First-principles data

According to r2SCAN+rVV10, NaCl-type TmTe (4f electrons treated as valence) has a volume of 29.9 Å³/atom. Experiment gives it a volume of 31.82 Å³/atom (diffraction).

According to rev-vdW-DF2, Re2C (space group P63/mmc) has a lattice constant a of 2.851 Å and a lattice constant c of 9.870 Å. When it is measured, a = 2.842, c = 9.858 Å (powder XRD).

At the HSEsol level, SbTeI (space group C2/m) shows a calculated band gap of 1.15 eV. In the lab, SbTeI (phase not stated) shows an optical gap of 1.28 eV (in the basal plane, E perpendicular to c).

According to PBEsol, copper niobium oxide (CuNb3O8) (space group P21/c) has a formation energy of -2.40 eV/atom.

According to vdW-DF2, lead fluoride (PbF2) (space group Fm-3m) has a longitudinal speed of sound of 3.60 km/s, a transverse speed of sound of 1.74 km/s and a Debye temperature of 219 K. Experiment gives PbF2 (Fm-3m) a longitudinal speed of sound of 3.407 km/s (fluorite, single crystal, 298 K, Hill average of single-crystal constants, resonance), a transverse speed of sound of 1.7 km/s (fluorite, single crystal, 298 K, Hill average of single-crystal constants, resonance) and a Debye temperature of 225 K (cubic, single crystal).

According to LDA, 8H hexagonal perovskite LiBa4Ta3O12 has a formation energy of -3.33 eV/atom.

According to LDA, lutetium cobalt carbide (LuCoC2) (space group Amm2) has a volume of 10.7 Å³/atom.

According to r2SCAN, corrected for spin-orbit coupling, barium bismuth indium sulfide (Ba2BiInS5) (space group Cmc21) has a calculated band gap of 1.72 eV. Experimentally, Ba2BiInS5 (Cmc21) has a band gap of 1.55 eV (UV-vis-NIR optical absorption).

At the G₀W₀@r2SCAN level, samarium bismuth tungsten oxide (SmBiW2O9) (space group Pnma) (geometry optimized with r2SCAN) (remark: 4f levels left out) shows a calculated least direct gap of 4.88 eV.

At the revPBE level, cubic Mg2Ge shows a lattice constant a of 6.470 Å. As measured, Mg2Ge (Fm-3m) has a = 6.381 Å (CaF2 type, powder X-ray diffraction).

At the r2SCAN+D3 level, barium cobalt fluoride (BaCoF4) (space group Cmc21) (remark: in its own antiferromagnetic order) shows a magnetic moment of 0.00 μB/atom.

At the HSEsol level, barium neodymium zinc oxide (BaNd2ZnO5) (space group I4/mcm) (remark: of the electrons alone, at long wavelengths) shows a refractive index of 2.05 and a birefringence of 0.0181.

At the r2SCAN+D3 level, SnP2S6 (space group R3) shows a formation energy of -0.37 eV/atom.

According to r2SCAN+D3, CuAlTe2 (space group I-42d) has a volume of 26.9 Å³/atom.

According to optB88-vdW, 2-MnP4 has a magnetic moment of 0.00 μB/atom.

According to BEEF-vdW, with its ensemble's spread, HoAu2 intermetallic (space group I4/mmm) has a formation energy of -0.86 eV/atom.

According to HSE06+D3, GdPd3 intermetallic (space group Pm-3m) has a volume of 16.5 Å³/atom. Experimentally, it has a volume of 16.98 Å³/atom (diffraction).

According to revPBE+D3, eta-AuSn4 (space group Ccce) has a lattice constant a of 6.510 Å, a lattice constant b of 11.728 Å and a lattice constant c of 6.468 Å. In the lab, it shows a = 6.547, b = 11.757, c = 6.496 Å (X-ray diffraction, on the paper's own axes).

At the B3LYP level, olivine-type LiNiPO4 shows a spin moment of Ni of 1.72 μB. In experiments on it, the ordered moment is 2.2 μB (olivine, for Ni).

At the HSE06 with spin-orbit coupling level, KAg2SbS4 (space group I-42m) (on the r2SCAN+rVV10 structure) shows a calculated least direct gap of 2.07 eV.

At the OFR2 level, ZrIr intermetallic (space group Pm-3m) shows a lattice constant a of 3.279 Å. In experiments on ZrIr (Pm-3m), a = 3.318 Å (B2).

According to B3LYP, Bi3O4Cl (space group C2/c) has a formation energy of -1.25 eV/atom.

According to revPBE+D3, gadolinium rhodium silicide (GdRh2Si2) (space group I4/mmm) has a volume of 15.8 Å³/atom.

According to MS2, ulexite (NaCaB5O6(OH)6·5H2O) has a formation energy of -1.64 eV/atom.

According to HSE06, CsCl-type TmAu (space group Pm-3m) has a formation energy of -0.90 eV/atom.

At the revPBE level, gallium nitride (GaN) shows a bulk modulus of 164 GPa. In the lab, it shows a bulk modulus of 210 GPa (wurtzite, Brillouin scattering).

According to vdW-DF2, Pd2MnSn intermetallic (space group Fm-3m) has a lattice constant a of 6.633 Å. When Pd2MnSn (Fm-3m) is measured, a = 6.38 Å (L21, 298 K).

According to r2SCAN, chalcopyrite MgSiP2 (space group I-42d) has a formation energy of -0.53 eV/atom.

At the optB88-vdW level, strontium iron arsenide (SrFe2As2) (space group I4/mmm) (remark: in its own antiferromagnetic order) shows a magnetic moment of 0.00 μB/atom.

At the BLYP level, ErPdBi intermetallic (space group F-43m) shows a lattice constant a of 6.812 Å. Experimentally, it has a = 6.595 Å (300 K, powder X-ray diffraction).

According to vdW-DF-cx, LiF (space group Fm-3m) (remark: without LO-TO splitting) has a highest zone-center phonon of 313 cm-1. As measured, it has a highest zone-centre phonon of 305.2 cm⁻¹.

According to HSE06, antifluorite K2Te (structure relaxed with r2SCAN+rVV10) has a calculated band gap of 3.00 eV.